When Mg2ZnO3 (P3m1) (-1.6% biaxial strain in the (0001) plane) is calculated with r2SCAN, the strain normal to the (0001) plane is 1.816 %. We ran PBE on rhombohedral KLiNb2O6 (R3m) (+1.6% (0001) biaxial strain) and found that its energy relative to the unstrained cell is 3.225 meV/atom and its mean in-plane stress, positive in tension is 1.835 GPa. When cubic Ta3Al (Pm-3n) is calculated with PBEsol, the density of states within about 0.2 eV of the Fermi level is 1.320 states/eV per atom. When rhombohedral Ge3Si11 (R3m) (-1% uniaxial deformation along [0001]) is calculated with SevenNet-l3i5 (machine-learned potential), the volume is 21 Å³/atom. When rhombohedral Co3NiSi4 (R3) is calculated with MACE-MPA-0 (machine-learned potential), the formation energy is -0.6 eV/atom. We ran PET-MAD-S 1.6 (machine-learned potential) on monoclinic ditantalum pentoxide (Ta2O5) (C2/m) (+0.8% uniaxial deformation along [010]) and found that its volume is 17 Å³/atom. Experimentally, unstrained Ta2O5 (Pmmm) has a volume of 12.73 Å³/atom (diffraction). We ran r2SCAN on hexagonal CoPd (P-6m2) and found that its density of states within about 0.2 eV of the Fermi level is 0.869 states/eV per atom, its mean Fermi velocity is 3.804 10⁵ m/s, its spin polarisation near the Fermi level is -71.57 % and its largest spin moment on one atom is 2.134 μB. When Co0.5Pd0.5 (alloy, Fm-3m) is measured, the ordered moment is 1.97 μB (for Co, magnetic diffuse neutron scattering). When orthorhombic silver indium disulfide (AgInS2) (Aem2) is calculated with r2SCAN, the energy relative to the I-42d order is 43.72 meV/atom.